Computed values

Formula, Symmetry, System, Method, Remark, Electron affinity [eV], experiment
Au4O3S3 (100) surface, "C2, no. 5", 12.9 Å film, LDA, -, 5.8, -
wurtzite ZnO (10-10) surface, -, 11.4 Å film, LDA, -, 5.4, electron affinity = 4.6 eV ((10-10) face)
Ga2SeTe, -, atomically thin sheet, PBE+D4, doubtful, 4.1, -
Sn3MgO4, "Amm2, no. 38", "atomically thin sheet, 2 layers", vdW-DF, doubtful, 2.5, -
rhombohedral Sb2Se3, R-3m, "sheet, 3 layers", r2SCAN+rVV10, -, 4.9, Sb2Se3 (Pnma): electron affinity = 4.15 eV
InN, -, "thin (11-20)-oriented layer, about 7 Å thick, with Ga for the outermost In", PBE0@PBE, -, 4.4, -
PbCdSSe (11-20) surface, "R3m, no. 160", 6.1 Å film, HSE03, -, 3.0, -
Ge3SSeTe, P3m1, "(11-20) surface, 4.0 Å film", r²SCAN, -, 3.8, -
LiI (110) surface, "Fm-3m, no. 225", 10.5 Å film, HSE06@PBE, -, 1.8, LiI (Fm-3m): electron affinity = 1.4 eV
La4N2S3, Pnnm, "(100) surface, 13.6 Å film", GGA-PBE, "doubtful: the cells may differ in a second way, such as a distortion that only some of them made, so their differences needn't come from the stated change", 2.5, -
SnSi2Ge3 (010) surface, "Imm2, no. 44", "12.1 Å film, hydrogen-capped", HSE06@PBE, -, 3.3, -
brookite TiO2 (010) surface, -, 13.8 Å film, LDA, -, 5.9, TiO2 (phase not stated): electron affinity = 4.1 eV
Li2ClBr, P3m1, "(11-20) surface, 8.0 Å film", GGA-PBE, -, 1.9, -
HfSn2SSe5, -, sheet, GGA-PBE, doubtful, 5.4, -
SnSi2 (010) surface, "Imm2, no. 44", "12.3 Å film, hydrogen-capped", r²SCAN, -, 3.8, -
rhombohedral BiAlO3 (11-20) surface, -, 10.7 Å film, HSE06@PBE, -, 3.5, -